Simulation summary

Within HSE06, Hf2Ge in I4/mcm (+4.5% shear strain between [001] and [110]) is found to have a calculated energy band gap of 0.00 eV. Experimentally, unstrained Hf2Ge (I4/mcm) has a band gap of 0 eV (metallic, no gap).
Within HISS, orthorhombic Pd-Pt-Ag compound PdPt5Ag2 in Immm (under uniaxial strain of -1.6% in the [001] direction) is found to have a calculated energy band gap of 0.00 eV.
Within LDA, tetragonal B2NP in P-4m2 ((110) plane strained biaxially by -1.2%) is found to have a calculated energy band gap of 0.94 eV.
Within PBEsol+D3(BJ), tetragonal Cs3TlCl4 (cesium thallium chloride) in I4/mmm is found to have a calculated energy band gap of 3.93 eV.
Within HISS, ZrPtPdZn in I-4m2 is found to have a calculated energy band gap of 0.00 eV.
orthorhombic ordered Al0.5In0.5P in Pmn21 was studied in evGW@r²SCAN, where its calculated energy band gap equals 2.47 eV. When Al0.5In0.5P (alloy, F-43m) is measured, the smallest direct gap is 2.61 eV (film, 6e+17 carriers per cm³, p-type cladding layer in laser structure, photoreflectance).
MgScIrPb in F-43m (on the lattice of MgScIrSn) was studied in LDA, where its calculated energy band gap equals 0.21 eV.
monoclinic Ga3AlN3As in Pm was studied in LDA, where its calculated energy band gap equals 0.00 eV.
alpha-PbO2-type titanium(IV) oxide was studied in rSCAN, where its calculated energy band gap equals 3.03 eV. Experiment gives TiO2 (Pbcn) a band gap of 3.18 eV (powder, nanostructure, valence-loss EELS and UV-VIS diffuse reflectance).
Within r²SCAN+rVV10+SOC, monoclinic Ge2F2IBr in Cc is found to have a calculated energy band gap of 2.66 eV.
Within DD-PBE0, monoclinic Te4SbAs3I4 in Cm is found to have a calculated energy band gap of 1.16 eV.
monoclinic Ni-Ag-Sn compound NiAg4Sn in C2/m was studied in HSEsol, where its calculated energy band gap equals 0.00 eV.